Simulation summary

Formula, Space group, Case, Theory, Result, expt.
hcp Ru, -, -, PET-OMAD-S (machine-learned potential), cell volume per atom 13 Å3/atom, volume = 13.55 Å³/atom (diffraction)
Ta₂AuMg, P4/mmm, -, HSE06 hybrid DFT, compression modulus 140 GPa, -
CaCo₂O₆, P-31m, -, DFT (PBEsol), net magnetic moment μ 0.4 μB/atom, -
ZnAlSbTe, R3m, +1% uniaxial deformation along [1-100], r2SCAN meta-GGA, strain energy 0.686 meV/atom; axial stress under uniaxial loading (tensile positive) 0.757 GPa, -
L12 TiAl₃, -, -0.5% (001) biaxial strain, r2SCAN meta-GGA, D_calc 3.480 g cm⁻³; nearest-neighbor distance averaged over all atoms 2.783 angstrom; minimum first-shell distance around Al 2.783 angstrom; longest Al bond length in the first coordination shell 2.794 angstrom; εzz (z normal to the (001) plane) 0.304 %, unstrained TiAl3 (I4/mmm): density = 3.4 g/cm³
ordered In₀.₄Ga₀.₂Al₀.₄P, I-4m2, -, BLYP, directionally averaged hole effective mass (harmonic mean) 0.209 m_e, -
ZnCu₂, Fd-3m, -, HSE12s, "near-Fermi-level density of states (DOS, window half-width ≈ 0.2 eV) 0.306 states/eV per atom", -
ScZr₂N₃, P-3m1, -, HSE06 hybrid DFT, E_f -2.0 eV atom⁻¹, -
Sc₂PdZn, P4/mmm, -, DFT (PBEsol), "near-Fermi-level density of states (DOS, window half-width ≈ 0.4 eV) 0.731 states/eV per atom", -
La₆As₂SbBiP₂, C2/m, -, r2SCAN meta-GGA, cell volume per atom 31 Å3/atom, -
ordered RbNa₀.₅Li₀.₅ZnO₂, Cm, -, DFT (PBEsol), modulus of rigidity (Hill average) 24.41 GPa; E_VRH 61.58 GPa; Γ-point frequency of the computational cell's topmost phonon branch 608.7 cm⁻¹; enthalpy of mixing ΔH_mix from the C2/m end members RbLiZnO₂ and RbNaZnO₂ 16.00 meV/atom; Hill-averaged Poisson ratio 0.261; longitudinal wave velocity of the polycrystalline aggregate 4.159 km/s, -
body-centered cubic Ta, -, -, LAK, cell volume per atom 19 Å3/atom, volume = 18.06 Å³/atom (diffraction)